Compound; Symmetry; Functional; Result; experiment
GeMg3O4; Cm, No. 8; rev-vdW-DF2; "mass density 3.208 g/cm^3; mean nearest-neighbour (NN) spacing 1.936 Å; cell length a 5.618 Å; lattice parameter b 5.477 Å; lattice parameter c 7.217 Å; angle β between the conventional lattice vectors a and c 102.3 degrees"; -
molybdomenite (lead selenite); -; DFT-PBEsol; "mass density 7.095 g/cm^3; mean nearest-neighbour (NN) spacing 1.870 Å; cell length a 4.498 Å; lattice parameter b 5.533 Å; lattice parameter c 6.563 Å; angle β between the conventional lattice vectors a and c 106.7 degrees"; density 7.08 g/cm³ (monoclinic, X-ray density), a = 4.544, b = 5.514, c = 6.634 Å (single crystal, single-crystal X-ray diffraction, on the paper's own axes)
Au5Ba; P6/mmm, No. 191; DFT-r2SCAN; "mass density 13.89 g/cm^3; mean nearest-neighbour (NN) spacing 2.908 Å; cell length a 5.880 Å; average distance from the Ba site to its 18 nearest neighbors 3.596 Å"; a = 5.69, c = 4.54 Å (CaZn5 type)
HfO8Si3; C2/m, No. 12; DFT-PBE; "mass density 5.931 g/cm^3; mean nearest-neighbour (NN) spacing 1.823 Å; cell length a 8.651 Å; lattice parameter b 5.763 Å; lattice parameter c 4.392 Å; angle β between the conventional lattice vectors a and c 92.35 degrees"; -
C2TaTi; R-3m, No. 166; DFT-PBEsol; "mass density 10.05 g/cm^3; mean nearest-neighbour (NN) spacing 2.179 Å; cell length a 3.095 Å; lattice parameter c 15.11 Å; average distance from the Ti site to its 6 nearest neighbors 2.173 Å"; -
Si2GeSb4; P21/m; DFT-PBEsol; "mass density 4.646 g/cm^3; mean nearest-neighbour (NN) spacing 2.640 Å; cell length a 10.86 Å; lattice parameter b 4.033 Å; lattice parameter c 10.89 Å; angle β between the conventional lattice vectors a and c 112.6 degrees"; -
Be4CdSe5; I-4m2, No. 119; DFT-PBE; "mass density 4.630 g/cm^3; mean nearest-neighbour (NN) spacing 2.297 Å; cell length a 3.760 Å; lattice parameter c 27.57 Å; average distance from the Be site to its 4 nearest neighbors 2.264 Å"; -
HfZr2GeS8; P-4m2; DFT-PBE; "mass density 4.613 g/cm^3; mean nearest-neighbour (NN) spacing 2.499 Å; cell length a 4.349 Å; lattice parameter c 13.14 Å; average distance from the Ge site to its 4 nearest neighbors 2.486 Å"; -
Al2LuO6Sc; P-3m1, No. 164; DFT-PBEsol; "mass density 5.733 g/cm^3; mean nearest-neighbour (NN) spacing 1.918 Å; cell length a 3.287 Å; lattice parameter c 11.45 Å; average distance from the Lu site to its 6 nearest neighbors 2.172 Å"; -
O5SiW; I4mm, No. 107; DFT-PBEsol; "mass density 4.673 g/cm^3; mean nearest-neighbour (NN) spacing 1.718 Å; cell length a 4.923 Å; lattice parameter c 8.560 Å; average distance from the Si site to its 5 nearest neighbors 1.707 Å"; -
O6PbTe2; P21/c, No. 14; DFT-PBEsol; "mass density 6.394 g/cm^3; cell length a 5.840 Å; angle β between the conventional lattice vectors a and c 119.1 degrees; average distance from the Pb site to its 6 nearest neighbors 2.189 Å"; -
indium sulphide; R-3m, No. 166; PBE+D3(BJ); "mass density 4.898 g/cm^3; mean nearest-neighbour (NN) spacing 2.583 Å; cell length a 3.810 Å; lattice parameter c 26.36 Å; average distance from the In site to its 6 nearest neighbors 2.675 Å"; In2S3 (β, I41/amd): density 4.63 g/cm³ (300 K)
RuCo2PdSi8; P4/mmm; DFT-PBEsol; "mass density 5.524 g/cm^3; mean nearest-neighbour (NN) spacing 2.327 Å; cell length a 5.319 Å; lattice parameter c 5.844 Å; average distance from the Pd site to its 8 nearest neighbors 2.492 Å"; -
Al2NiTi; Pmc21, No. 26; DFT-PBEsol; "mass density 4.745 g/cm^3; mean nearest-neighbour (NN) spacing 2.618 Å; cell length a 4.312 Å; lattice parameter b 5.440 Å; lattice parameter c 4.789 Å; average distance from the Ni site to its 12 nearest neighbors 2.694 Å"; -
GaGe2SbTe5; P3m1, No. 156; rVV10; "mass density 6.007 g/cm^3; mean nearest-neighbour (NN) spacing 2.967 Å; cell length a 4.276 Å; lattice parameter c 17.02 Å; average distance from the Ga site to its 6 nearest neighbors 3.006 Å"; -
CrF4In; P-43m, No. 215; DFT-PBEsol; "mass density 3.306 g/cm^3; mean nearest-neighbour (NN) spacing 1.937 Å; cell length a 4.959 Å; average distance from the Cr site to its 4 nearest neighbors 1.832 Å"; -
SiGe3S8; C2; DFT-PBE; "mass density 2.816 g/cm^3; mean nearest-neighbour (NN) spacing 2.196 Å; cell length a 8.468 Å; lattice parameter b 8.390 Å; lattice parameter c 8.342 Å; angle β between the conventional lattice vectors a and c 90.10 degrees"; -
BaO6PbSi2; Amm2, No. 38; DFT-PBEsol; "mass density 5.958 g/cm^3; mean nearest-neighbour (NN) spacing 1.833 Å; cell length a 6.051 Å; lattice parameter b 6.224 Å; lattice parameter c 7.350 Å; average distance from the Si site to its 6 nearest neighbors 2.126 Å"; -
AlGaO3; R3, No. 146; DFT-PBEsol; "mass density 5.039 g/cm^3; mean nearest-neighbour (NN) spacing 1.881 Å; cell length a 4.947 Å; lattice parameter c 13.50 Å"; -
Pt2Hg3Sn; R3m; DFT-PBE; "mass density 13.34 g/cm^3; mean nearest-neighbour (NN) spacing 2.781 Å; cell length a 4.596 Å; lattice parameter c 22.67 Å; average distance from the Hg site to its 4 nearest neighbors 2.844 Å"; -
Cd2Zn3O5; Imm2; DFT-r2SCAN; "mass density 6.178 g/cm^3; mean nearest-neighbour (NN) spacing 2.015 Å; cell length a 3.345 Å; lattice parameter b 17.28 Å; lattice parameter c 4.660 Å; average distance from the Cd site to its 4 nearest neighbors 2.196 Å"; -
Al3In2NP4; R3m, No. 160; DFT-PBEsol; "mass density 3.689 g/cm^3; mean nearest-neighbour (NN) spacing 2.280 Å; cell length a 3.838 Å; lattice parameter c 47.48 Å; average distance from the P site to its 4 nearest neighbors 2.415 Å"; -
Zr2CN; P4/mmm; DFT-PBE; "mass density 6.878 g/cm^3; mean nearest-neighbour (NN) spacing 2.324 Å; cell length a 3.291 Å; lattice parameter c 4.648 Å; average distance from the Zr site to its 6 nearest neighbors 2.326 Å"; -
indium monosulfide; Fm-3m, No. 225; DFT-r2SCAN; "mass density 5.443 g/cm^3; mean nearest-neighbour (NN) spacing 2.819 Å; cell length a 5.638 Å; smallest separation between any indium atom and another atom 2.819 Å"; InS (orthorhombic, Pnnm): density 5.2 g/cm³ (298 K)
AlCo2Cu2In; P-6m2, No. 187; DFT-PBE; "mass density 7.927 g/cm^3; mean nearest-neighbour (NN) spacing 2.437 Å; cell length a 4.248 Å; lattice parameter c 5.184 Å; average distance from the Co site to its 14 nearest neighbors 2.749 Å"; -
YScN2; R-3m; DFT-PBEsol; "mass density 5.281 g/cm^3; mean nearest-neighbour (NN) spacing 2.313 Å"; -
CaN2Zn2; P-3m1, No. 164; DFT-PBEsol; "mass density 5.444 g/cm^3; mean nearest-neighbour (NN) spacing 2.158 Å; cell length a 3.429 Å; lattice parameter c 5.955 Å; average distance from the N site to its 4 nearest neighbors 2.117 Å"; a = 3.464, c = 6.01 Å (powder X-ray diffraction)
CZTSe; Ama2, No. 40; DFT-PBE; "mass density 5.397 g/cm^3; mean nearest-neighbour (NN) spacing 2.454 Å; cell length a 8.141 Å; lattice parameter b 8.218 Å; lattice parameter c 11.54 Å"; Cu2ZnSnSe4 (tetragonal, I-4): density 5.68 g/cm³ (experimental)
AlAsIn2P2; P-3m1, No. 164; DFT (LDA); "mass density 5.674 g/cm^3; mean nearest-neighbour (NN) spacing 2.641 Å; cell length a 3.760 Å; lattice parameter c 9.403 Å; average distance from the Al site to its 6 nearest neighbors 2.548 Å"; -
Zr2GeSiO8; I-4; DFT-r2SCAN; "mass density 5.583 g/cm^3; mean nearest-neighbour (NN) spacing 1.785 Å; cell length a 4.812 Å; lattice parameter c 10.56 Å"; -
RuTiCN; P63mc; DFT-r2SCAN; "mass density 6.812 g/cm^3; mean nearest-neighbour (NN) spacing 1.989 Å; cell length a 2.972 Å; lattice parameter c 11.15 Å; average distance from the Ti site to its 6 nearest neighbors 2.148 Å"; -
AlN6Sc4Y; C2/m, No. 12; DFT-PBE; "mass density 4.520 g/cm^3; mean nearest-neighbour (NN) spacing 2.216 Å; cell length a 16.62 Å; lattice parameter b 3.196 Å; lattice parameter c 5.558 Å; angle β between the conventional lattice vectors a and c 109.1 degrees"; -